Simulation summary

compound; symmetry; system; experiment; method; remark; result
SrPdAuSi2; I-4m2; -; -; r²SCAN+rVV10; doubtful: it includes the strain energy of another functional's geometry; E_f -0.7 eV/atom
Zr2Ti3VN8; Cm; -; -; PET-OMat-S (machine-learned potential); -; Debye temperature from elastic constants 782.9 K
BaYBSe4; P21/m; I substituting for Se (site 1 of 3), 1 in 16; -; PET-OMat-S (machine-learned potential); -; energy of substitution 0.7 eV
K2ScRuO6; Fm-3m; point defect Sr_K, substitution level 1/8; -; DFT (r2SCAN); doubtful; energy of substitution -4.2 eV
Au2Cu8Si (100) surface; C2/m; 6.3 Å thick; -; DFT (PBEsol); -; work function 4.7 eV
Pt4Ag; R-3m; neutral point defect V_Ag, 35-atom supercell; -; vdW-DF2; -; electronic DOS in a window of about ±0.4 eV centered on the Fermi energy 1.267 states/eV per atom
monoclinic ZrO2; P2_1/c; point defect Bi_Zr, substitution level 1/16; undoped ZrO2 (monoclinic, P21/c): band gap = 5.83 eV (direct); HSEsol; -; "computed widest gap in the density of states around E_F 2.669 eV; computed gap between the highest occupied and lowest unoccupied levels 0.994 eV; net magnetic moment of the simulation cell (spin only) 1 Bohr magnetons; highest spin moment of any atom 0.177 Bohr magnetons"
LaSF; P-6m2; -; LaSF (P4/nmm): optical gap = 2.8 eV (at an unstated temperature); OFR2; -; computed minimum direct energy gap 1.733 eV
Na2CN2 (100) surface; C2/m; 7.1 Å thick; -; DFT-LDA; -; ionization potential (IP) 4.2 eV
Mg4Au3Bi; R-3m; -; -; AM05; -; electronic DOS in a window of about ±0.4 eV centered on the Fermi energy 0.298 states/eV per atom
CaMg8Rh4; C2/m; neutral point defect B_i, supercell size: 26 atoms, reference: pure elements; -; DFT (PBEsol); -; formation enthalpy 0.6 eV
Hf2Zr16Zn3N3; P1; intermediate pair; -; HSEsol; -; electronic DOS in a window of about ±0.4 eV centered on the Fermi energy 0.599 states/eV per atom
YTiIr2Al; I-4m2; -; -; MN15-L; -; electronic DOS in a window of about ±0.4 eV centered on the Fermi energy 0.700 states/eV per atom
CaAg6In6; C2/m; point defect Cd_Ag (site 1 of 2), substitution level 1/12; -; hybrid DFT (HSE06); -; electronic DOS in a window of about ±0.4 eV centered on the Fermi energy 0.285 states/eV per atom
Ti2VSi2Ge; Cmmm; neutral point defect Vac_Si, supercell size: 36 atoms, reference: pure elements; -; PET-OMAD-S (machine-learned potential); -; formation enthalpy 2.1 eV
Mg2Rh3In; Cmmm; -; -; HISS; -; electronic DOS in a window of about ±0.4 eV centered on the Fermi energy 0.308 states/eV per atom
MgHfNiZn; F-43m; point defect Cd_Mg, substitution level 1/8; -; hybrid DFT (HSE06); -; electronic DOS in a window of about ±0.4 eV centered on the Fermi energy 0.408 states/eV per atom
La2ZnIn (110) surface; P4/mmm; 10.6 Å thick; -; r²SCAN+SOC; doubtful: the cells may differ in a second way, such as a distortion that only some of them made, so their differences needn't come from the stated change; work function 3.0 eV
BaGa2Ge2; I4/mmm; (100) surface, 17.8 Å film; -; DFT (PBEsol); -; electronic DOS in a window of about ±0.2 eV centered on the Fermi energy 0.407 states/eV per atom
LaSe2; P21/c; -; LaSe2 (P21/c): band gap = 1.06 eV (film, optical transmission); hybrid DFT (HSE06); -; "computed widest gap in the density of states around E_F 0.794 eV; computed gap between the highest occupied and lowest unoccupied levels 0.794 eV"
Ta2O5; Cmmm; -; Ta2O5 (phase not stated): band gap = 4.2 eV (300 K); DD-RSH-CAM; -; "computed widest gap in the density of states around E_F 4.733 eV; computed gap between the highest occupied and lowest unoccupied levels 4.733 eV"
ordered ScSbSe1.5Te1.5; Cm; free-standing 2D crystal, 1L; -; r²SCAN+D3(BJ); doubtful; electron affinity 4.0 eV
MgLa2Y; C2/m; point defect Cd_Mg, substitution level 1/8; -; DFT (r2SCAN); -; energy of substitution -0.5 eV
MnHgC4N4S4; P1; -; -; Hartree-Fock; -; highest spin moment of any atom 4.447 Bohr magnetons
BaV2F6; P-31m; -; -; DFT (PBEsol); not the ground state; computed band gap E_g 0.7 eV
Ge5Si (100) surface; C2/m; d_slab = 11.9 Å, hydrogen termination; -; DFT (PBEsol); -; surface formation energy with respect to the bulk and H2 molecules 0.316 J/m^2
ordered CdSn0.5Ge0.5As2 (100) surface; I-42m; 14.7 Å thick; -; HISS; -; ionization potential (IP) 5.4 eV
MgLaCuZn (110) surface; F-43m; 4.9 Å thick; -; r²SCAN+D4+SOC; -; surface energy σ 1.0 J/m^2
Ti4C3Bi; R-3m; neutral point defect V_Ti (6-fold site), supercell size: 32 atoms, reference: pure elements; -; hybrid DFT (HSE06); doubtful: it includes the strain energy of another functional's geometry; formation enthalpy 6.9 eV
MgScSe2; P-3m1; neutral Sc interstitial, 36-atom cell, from the pure elements; -; DFT (r2SCAN); -; formation enthalpy 3.4 eV
HfO2; Pmn21; (100) surface, 6.8 Å film; -; HSE12s; -; ionization potential (IP) 7.0 eV
Ac3La; Pm-3m; -; -; DFT (PBEsol); -; computed band gap E_g 0.0 eV